Calculated properties

We ran DFT (r2SCAN) on the Y-Sc-Cu compound Y2ScCu3 in #123 and found that its shear modulus μ is 39.1 GPa, its E-modulus is 101 GPa, its Poisson's ratio is 0.29, its D_calc is 5.89 g/cm^3, its hydrostatic bulk modulus is 80.9 GPa and its universal anisotropy index A^U is 0.01.
When the Mn-Fe-Co compound MnFe2Co in #139 is calculated with DFT (r2SCAN), the shear modulus μ is 85.8 GPa, the E-modulus is 217 GPa, the Poisson's ratio is 0.26, the D_calc is 7.98 g/cm^3, the hydrostatic bulk modulus is 151 GPa and the universal anisotropy index A^U is 2.3.
We ran r2SCAN+U on BaCaVO(PO4)2 in #14 and found that its on-site magnetic moment m_V is 0.72 Bohr magnetons.
We ran r2SCAN+U on CuNi2IrO6 in P1 and found that its average Cu Bader charge is 1.26 e, its average Ni Bader charge is 1.38 e, its average Ir Bader charge is 2.16 e and its average O Bader charge is -1.03 e.
We ran DFT (r2SCAN) on the 99Ru Mössbauer spectrum of Ba2Ru3O10 in C2/m and found that its ⟨δ⟩ relative to Ru metal is 0.11 mm/s.
In experiments on YTaO4 (P2/c), the optical gap is 5.1 eV (at an unstated temperature, from absorption and luminescence, on a powder). When M'-YTaO4 in P2/c is calculated with hybrid DFT (HSE06), the theoretical band gap Eg is 5.70 eV.
When Bi2MgO4 in P42/mbc is calculated with DFT (r2SCAN), the hydrostatic pressure coefficient of the energy gap is -64.7 meV/GPa, the theoretical volume deformation potential of the band gap aV is 3.53 eV, the theoretical derivative of the smallest direct gap with respect to ln V is 3.53 eV and the hydrostatic bulk modulus is 54.6 GPa.
When ZnCoAs2O7 in #14 is calculated with r2SCAN+U, the average Zn Bader charge is 1.46 e, the average Co Bader charge is 1.47 e, the average As Bader charge is 2.87 e and the average O Bader charge is -1.24 e.
When C16H12N2NiO8S4 in #2 is calculated with r2SCAN+rVV10, the electric field gradient Vzz at N is 2.12 ×10²¹ V/m², the η of the EFG at N is 0.16, the magnitude of the N quadrupole coupling constant is 1.05 MHz, the N NQR frequency ν_NQR (highest line) is 0.827 MHz, the electric field gradient Vzz at Ni is -13.4 ×10²¹ V/m² and the η of the EFG at Ni is 0.04.
We ran DFT (r2SCAN) on K3Sc(PO4)2 in #147 and found that its electron band mass is 3.10 m_e.
When the Ca-Y-Pt compound CaYPt in #62 is calculated with DFT (r2SCAN) (remark: metallic, and in good metals electrons carry most of the heat), the B/G ratio is 3.47, the speed of longitudinal sound waves is 3.49 km s⁻¹, the speed of sound (transverse waves) is 1.59 km s⁻¹, the mean acoustic wave velocity is 1.79 km s⁻¹, the Debye temperature (ΘD) is 180 K and the minimum lattice thermal conductivity κ_min is 0.42 W/m-K.
When C15H9Br2NO3 in #2 is calculated with r2SCAN+rVV10, the nitrogen 2p occupation number per atom is 1.8, the N 2p-band center vs. VBM (occupied states) is -8.10 eV, the bromine 4p occupation number per atom is 5.0 and the Br 4p-band center vs. VBM (occupied states) is -2.42 eV.
When Y2Rh5SnSi2 in P4/mbm is calculated with DFT (r2SCAN), the reflectance at 450 nm is 40 %, the reflectance at 550 nm is 46 %, the reflectance at 633 nm is 53 % and the reflectance at 650 nm is 54 %.
When C34H20F4O2 in #2 is calculated with DFT (r2SCAN), the non-SOC r2SCAN band gap is 1.16 eV.
We ran r2SCAN+rVV10 on gallium selenide (Ga2Se3) in #109 and found that its C11 is 73.8 GPa, its C12 is 14.5 GPa, its C13 is 11.3 GPa, its C33 is 47.1 GPa, its C44 is 21.0 GPa and its C66 is 6.6 GPa.
When K3SnCl6 in R-3 is calculated with r2SCAN+rVV10, the electric field gradient Vzz at K is 1.47 ×10²¹ V/m², the η of the EFG at K is 0.88, the magnitude of the K quadrupole coupling constant is 2.15 MHz and the K NQR frequency ν_NQR (highest line) is 1.20 MHz.